{"formula": "SrPtGa6", "sg": "P4/mmm", "case": "neutral Pt-on-Ga antisite (5-fold site), 32-atom cell", "xc": "r2SCAN+D3(BJ)+SOC", "density of states within about 0.4 eV of the Fermi level [states/eV per atom]": 0.316}
{"formula": "A-site-ordered spinel CuInCr4S8", "xc": "r²SCAN", "density of states within about 0.4 eV of the Fermi level [states/eV per atom]": 0.155, "spin polarisation near the Fermi level [%]": 75.16, "largest spin moment on one atom [μB]": 3.019, "expt.": "ordered moment 2.54 μB (A-site ordered spinel (breathing pyrochlore), for Cr, 2 K, powder neutron diffraction)"}
{"formula": "face-centered cubic silver", "xc": "SCAN+rVV10", "remark": "doubtful", "density of states within about 0.4 eV of the Fermi level [states/eV per atom]": 0.285}
{"formula": "Y5Ga2Sn", "sg": "Fmmm", "xc": "DFT-LDA", "density of states within about 0.4 eV of the Fermi level [states/eV per atom]": 1.085}
{"formula": "Ta7Se12", "sg": "C2/m", "case": "P_Se (site 2 of 4), 1/24 substitution", "xc": "r2SCAN+SOC", "density of states within about 0.4 eV of the Fermi level [states/eV per atom]": 0.461}
{"formula": "ZnGa8Al2", "sg": "Cmmm", "xc": "BEEF-vdW", "density of states within about 0.4 eV of the Fermi level [states/eV per atom]": 0.379}
{"formula": "Ba3ZrRu2O9", "sg": "P63/mmc", "case": "Mn substituting for Ru, 1 in 4", "xc": "PBEsol+U", "density of states within about 0.4 eV of the Fermi level [states/eV per atom]": 0.427, "spin polarisation near the Fermi level [%]": 1.54, "net spin moment of the cell [μB]": 2.901, "largest spin moment on one atom [μB]": 3.063}
{"formula": "Ag2Cu4O7F", "sg": "P1", "case": "dopant pair: middle", "xc": "r²SCAN", "density of states within about 0.4 eV of the Fermi level [states/eV per atom]": 0.422, "interaction energy of the pair (negative for attraction) [eV]": -0.107}
{"formula": "Ag6Al5", "sg": "Cm", "xc": "HSE", "density of states within about 0.4 eV of the Fermi level [states/eV per atom]": 0.272}
{"formula": "HfZrNiGeSi", "sg": "Cm", "xc": "GGA-PBEsol", "density of states within about 0.4 eV of the Fermi level [states/eV per atom]": 0.514, "energy of mixing from Hf2NiGeSi and Zr2NiGeSi in the C2/m structure [meV/atom]": 0.618}
{"formula": "1T-platinum diselenide", "xc": "r²SCAN", "density of states within about 0.4 eV of the Fermi level [states/eV per atom]": 0.221}
{"formula": "Ta2WSe4Te2", "sg": "P3m1", "case": "B_i^0, 36-site supercell", "xc": "vdW-DF-cx", "remark": "doubtful: the cells may differ in a second way, such as a distortion that only some of them made, so their differences needn't come from the stated change", "density of states within about 0.4 eV of the Fermi level [states/eV per atom]": 0.480}
{"formula": "Y4InS2", "sg": "P21/m", "case": "Y_i^0, 28-site supercell", "xc": "r²SCAN", "density of states within about 0.4 eV of the Fermi level [states/eV per atom]": 0.595}
{"formula": "HfTaN", "sg": "P4/nmm", "case": "Zr_Ta, 1/8 substitution", "xc": "r²SCAN", "density of states within about 0.4 eV of the Fermi level [states/eV per atom]": 0.436}
{"formula": "MnIr3", "sg": "P63/mmc", "xc": "SCAN+rVV10", "remark": "not the ground state", "density of states within about 0.4 eV of the Fermi level [states/eV per atom]": 0.907, "spin polarisation near the Fermi level [%]": 54.84, "largest spin moment on one atom [μB]": 2.838}
{"formula": "Ti3MoRh2", "sg": "P4/mmm", "xc": "r²SCAN", "density of states within about 0.4 eV of the Fermi level [states/eV per atom]": 0.700}
{"formula": "CaZrCu2", "sg": "P4/mmm", "case": "neutral Ca-on-Zr antisite, 32-atom cell", "xc": "HSE", "density of states within about 0.4 eV of the Fermi level [states/eV per atom]": 0.600}
{"formula": "ordered NbSe1.5Te0.5", "sg": "P-6m2", "case": "Va_Te^0, 36-site supercell", "xc": "r2SCAN+SOC", "density of states within about 0.4 eV of the Fermi level [states/eV per atom]": 0.664}
{"formula": "Y4As3Te", "sg": "P63/mmc", "case": "Cl_Te, 1/6 substitution", "xc": "DFT-LDA", "density of states within about 0.4 eV of the Fermi level [states/eV per atom]": 0.291}
{"formula": "BaPt3", "sg": "C2/m", "case": "Va_Pt^0 (site 2 of 3), 36-site supercell", "xc": "GGA-PBEsol", "density of states within about 0.4 eV of the Fermi level [states/eV per atom]": 0.548}
{"formula": "Ca2Ir4ZnGa3", "sg": "P-4m2", "xc": "MS-B86bl", "density of states within about 0.4 eV of the Fermi level [states/eV per atom]": 0.406}
{"formula": "Mo8C3P", "sg": "P422", "xc": "mBEEF", "density of states within about 0.4 eV of the Fermi level [states/eV per atom]": 0.640}
{"formula": "ScHfN2", "sg": "P4/mmm", "case": "Pb substituting for Hf, 1 in 8", "xc": "r²SCAN", "density of states within about 0.4 eV of the Fermi level [states/eV per atom]": 0.185}
{"formula": "MnAu2Al", "sg": "P4/mmm", "xc": "GGA-PBEsol", "remark": "not the ground state", "density of states within about 0.4 eV of the Fermi level [states/eV per atom]": 0.581, "spin polarisation near the Fermi level [%]": -38.51, "largest spin moment on one atom [μB]": 3.727}
{"formula": "ordered Ba0.5Sr0.5LaNiO4", "sg": "Amm2", "xc": "r²SCAN", "density of states within about 0.4 eV of the Fermi level [states/eV per atom]": 0.161}
{"formula": "Pt2In3", "sg": "P-3m1", "case": "Na_In (6-fold site), 1/18 substitution", "xc": "GGA-PBEsol", "density of states within about 0.4 eV of the Fermi level [states/eV per atom]": 0.243}
{"formula": "Zn2In3", "sg": "P63/mmc", "case": "Al_In (10-fold site), 1/18 substitution", "xc": "HSE", "density of states within about 0.4 eV of the Fermi level [states/eV per atom]": 0.333}
{"formula": "Au5AgGa2", "sg": "I4/mcm", "case": "neutral Ga vacancy, 32-atom cell", "xc": "r²SCAN", "density of states within about 0.4 eV of the Fermi level [states/eV per atom]": 0.257}
{"formula": "ordered HfS0.75Se0.75Te0.5", "sg": "P1", "xc": "HSE06+D3(BJ)", "density of states within about 0.4 eV of the Fermi level [states/eV per atom]": 0.112}
{"formula": "La2Rh3Ge", "sg": "R-3m", "case": "As_Ge, 1/4 substitution", "xc": "N12", "density of states within about 0.4 eV of the Fermi level [states/eV per atom]": 0.563}
{"formula": "Sr2Pd3ZnSi4", "sg": "C222", "case": "Ga_Si (site 3 of 3), 1/12 substitution", "xc": "HISS", "density of states within about 0.4 eV of the Fermi level [states/eV per atom]": 0.316}
{"formula": "TiSi", "sg": "Cmmm", "xc": "N12-SX", "density of states within about 0.4 eV of the Fermi level [states/eV per atom]": 0.381}